First-principles data

formula  symmetry  method  computed band-gap energy [eV]  lab value
barium gold oxide (BaAuO2)  C2/m, monoclinic  an optimally tuned hybrid with spin-orbit coupling  3.0  -
EuB2S4  P21/c  HSE06  2.9  -
Zr5Sb3As  P63/mcm  r2SCAN+rVV10  0.0  -
β-HfB2O5  -  HSE06  6.3  -
calcite-type zinc carbonate  -  optB86b-vdW  3.7  -
Ti3Zn2O  P4132  r2SCAN+rVV10  0.0  -
Cu2SiSe3  Cc, monoclinic  HSE06  1.4  -
LiNbF6 (lithium hexafluoroniobate)  R-3, rhombohedral  DD-RSH-CAM with spin-orbit coupling  11.7  -
Lu2Si2O7 (lutetium pyrosilicate)  C2/m, monoclinic  r2SCANh  6.2  optical gap = 7.15 eV (10 K, exciton peak in synchrotron VUV luminescence excitation)
Ge4Se3S  Pmn21, orthorhombic  HSE06  1.1  GeS0.25Se0.75 (alloy, Pnma): band gap = 1.27 eV (nanostructure, diffuse reflectance)
WSb14O24  P1, triclinic  HSEsol  3.8  -
TlSeS2  P1, triclinic  HSE06  1.3  -
chalcopyrite silver gallium telluride  -  HSE06  1.2  band gap = 1.32 eV (chalcopyrite, 300 K)
MgZnTeSe  R3m, rhombohedral  G0W0 with spin-orbit coupling  2.8  -
yttrium molybdenum oxide (Y2MoO6)  C2/c, monoclinic  r2SCAN+U  2.5  -
cadmium platinum oxide (Cd6PtO8)  Fm-3m, cubic  HSE06  1.1  -